[MACE-MPA-0 (machine-learned potential)] Ge₂SnSe₂Te (I4/mmm, no. 139): ΔHf = -0.19 eV/atom
[MACE-MPA-0 (machine-learned potential)] HfFe2 (Fd-3m): ΔHf = -0.35 eV/atom
[PBE+D3(BJ)] Al₂SeS (P6̄m2, no. 187): ΔHf = -0.78 eV/atom
[GGA-PBEsol] In₃As₂Sb (Imm2, no. 44): ΔHf = -0.14 eV/atom
[SevenNet-l3i5 (machine-learned potential)] GaSc₃N₄ (Cmmm, no. 65): ΔHf = -1.46 eV/atom
[PW91] NiCuAg₄Sb₂ (Pmm2, no. 25) (remark: doubtful: it includes the strain energy of another functional's geometry): ΔHf = 0.09 eV/atom
[optB86b-vdW] LiAc4HgGe2 (R-3m) (remark: doubtful: it includes the strain energy of another functional's geometry): ΔHf = -0.44 eV/atom
[GGA-PBEsol] NiFe₂ (Fm3̄m, no. 225): ΔHf = 0.56 eV/atom
[LDA] TiMgO₃ (I4/mcm, no. 140) (remark: doubtful: it includes the strain energy of another functional's geometry): ΔHf = -3.01 eV/atom; vs lab value: TiMgO3 (R-3): formation enthalpy = -1572 kJ/mol, or -3.258 eV/atom (powder, 298 K, quoted from thermochemical tables)
[SevenNet-0 (machine-learned potential)] LuScLa₂O₆ (Pm, no. 6): ΔHf = -3.49 eV/atom
[LAK] YGe2InTe5 (P3m1) (remark: doubtful: it includes the strain energy of another functional's geometry): ΔHf = -0.43 eV/atom
[GGA-PBEsol] Nb₃TaCP₃ (R3m, no. 160) (remark: doubtful: it includes the strain energy of another functional's geometry): ΔHf = -0.67 eV/atom
[PET-MAD-S 1.6 (machine-learned potential)] Mo₂HfN₃ (Cm, no. 8): ΔHf = -0.90 eV/atom
[SevenNet-0 (machine-learned potential)] HfNbO4 (R-3m): ΔHf = -2.89 eV/atom
[PET-OMat-S (machine-learned potential)] In5PAs2Sb2 (R3m): ΔHf = -0.15 eV/atom
[GGA-PBE] MgHg2N2 (P-3m1): ΔHf = 0.64 eV/atom
[rev-vdW-DF2] Ge4SSe2Te (Pm): ΔHf = -0.22 eV/atom
[LDA] Sc₅B₂N₇ (R3m, no. 160) (remark: doubtful: it includes the strain energy of another functional's geometry): ΔHf = -1.35 eV/atom
[optB88-vdW] AlBNAs (Cm, no. 8): ΔHf = -0.39 eV/atom
[PET-OMAD-S (machine-learned potential)] ZrHfCN (R3m, no. 160): ΔHf = -1.54 eV/atom
[GGA-PBE] GaAl3P3As (Pmm2): ΔHf = -0.54 eV/atom
[PBE+U] Mn₆Ba₂O₁₃ (C2/m, no. 12): ΔHf = -2.18 eV/atom
[LDA] PtHfSe₄ (P2/m, no. 10) (remark: doubtful: it includes the strain energy of another functional's geometry): ΔHf = -0.76 eV/atom
[LAK] NiRhRu₂ (Pmmm, no. 47) (remark: doubtful: it includes the strain energy of another functional's geometry): ΔHf = 0.19 eV/atom
[GGA-PBEsol] Pt₃TeO₆ (R3, no. 146): ΔHf = -0.26 eV/atom
[PET-OMat-S (machine-learned potential)] CrMo₂N₃ (P6̄m2, no. 187): ΔHf = -0.45 eV/atom
[r²SCAN] ZrHfPb₂O₆ (P4/mmm, no. 123) (remark: doubtful: it includes the strain energy of another functional's geometry): ΔHf = -2.79 eV/atom
[GGA-PBEsol] PtNi7Si4 (Pmm2): ΔHf = -0.57 eV/atom
[MACE-MPA-0 (machine-learned potential)] SbB₅N₆ (P3m1, no. 156): ΔHf = -0.61 eV/atom
[GGA-PBE] GaInAsSb (P3m1, no. 156): ΔHf = -0.20 eV/atom
[MACE-MPA-0 (machine-learned potential)] SnNiCuAg (R3m, no. 160): ΔHf = 0.04 eV/atom
[PET-MAD-S 1.6 (machine-learned potential)] ZrSi₅N₈ (Pm, no. 6): ΔHf = -1.22 eV/atom